Computed values

Task: estimate the DFT (PBEsol) result for Sr₂TeO [P4/mmm].
Answer: mean atomic volume 28 A^3/atom

Task: estimate the PET-OMAD-S (machine-learned potential) result for ZrSiC₂ [P6₃mc].
Answer: mean atomic volume 13 A^3/atom

Task: estimate the MEAM (force field) result for Pb [Fm-3m] (at 4 GPa).
Answer: mean atomic volume 28 A^3/atom
As measured, Pb (Fm-3m) at ambient pressure has a volume of 30.32 Å³/atom (diffraction).

Task: estimate the DFT (PBEsol) result for AgBr [F-43m].
Answer: mean atomic volume 29 A^3/atom
Experimentally, AgBr (Fm-3m) has a volume of 24.07 Å³/atom (diffraction).

Task: estimate the DFT (PBE) result for wurtzite ZnSe.
Answer: mean atomic volume 24 A^3/atom
When it is measured, the volume is 22.39 Å³/atom (diffraction).

Task: estimate the PET-OMAD-S (machine-learned potential) result for HfWRuC [P-6m2].
Answer: mean atomic volume 14 A^3/atom

Task: estimate the DFT (PBEsol) result for BaSb₂O₆ [P3̄1m].
Answer: mean atomic volume 16 A^3/atom
Experimentally, BaSb2O6 (P-31m) has a volume of 15.59 Å³/atom (294 K, diffraction).

Task: estimate the DFT (r2SCAN) result for TaNbP₂ [P4/mmm].
Answer: mean atomic volume 16 A^3/atom

Q: What does DFT (r2SCAN) give for rock-salt HfC [Fm-3m] (-1% biaxial strain in the (001) plane)?
A: The mean atomic volume is 12 A^3/atom.

Task: estimate the MEAM (force field) result for Ti [Fm3̄m] (at a pressure of 12 GPa).
Answer: mean atomic volume 16 A^3/atom
Experimentally, Ti (P63/mmc) at ambient pressure has a volume of 17.66 Å³/atom (diffraction).

Q: What does DFT (PBE) give for LaIr2 [Fd-3m]?
A: The mean atomic volume is 19 A^3/atom.
Experiment gives it a volume of 18.92 Å³/atom (diffraction).

Task: estimate the DFT (LDA) result for LiC [Immm] (at a pressure of 8 GPa).
Answer: mean atomic volume 9 A^3/atom
Experimentally, LiC (Immm) at ambient pressure has a volume of 11.99 Å³/atom (diffraction).

Task: estimate the DFT (PBEsol) result for tetragonal rutile SnO₂ (-4.5% biaxial strain parallel to (001)).
Answer: mean atomic volume 12 A^3/atom
In experiments on unstrained SnO2 (P42/mnm), the volume is 11.92 Å³/atom (diffraction).

Q: What does PET-OMAD-S (machine-learned potential) give for Na2LiRh3O6 [C2/m]?
A: The mean atomic volume is 10 A^3/atom.

Q: What does DFT (PBEsol) give for CdZn2S2Se [I-4m2]?
A: The mean atomic volume is 22 A^3/atom.

Q: What does PET-MAD-S 1.6 (machine-learned potential) give for AlB2-type HfB2 [P6/mmm]?
A: The mean atomic volume is 10 A^3/atom.
When it is measured, the volume is 9.90 Å³/atom (diffraction).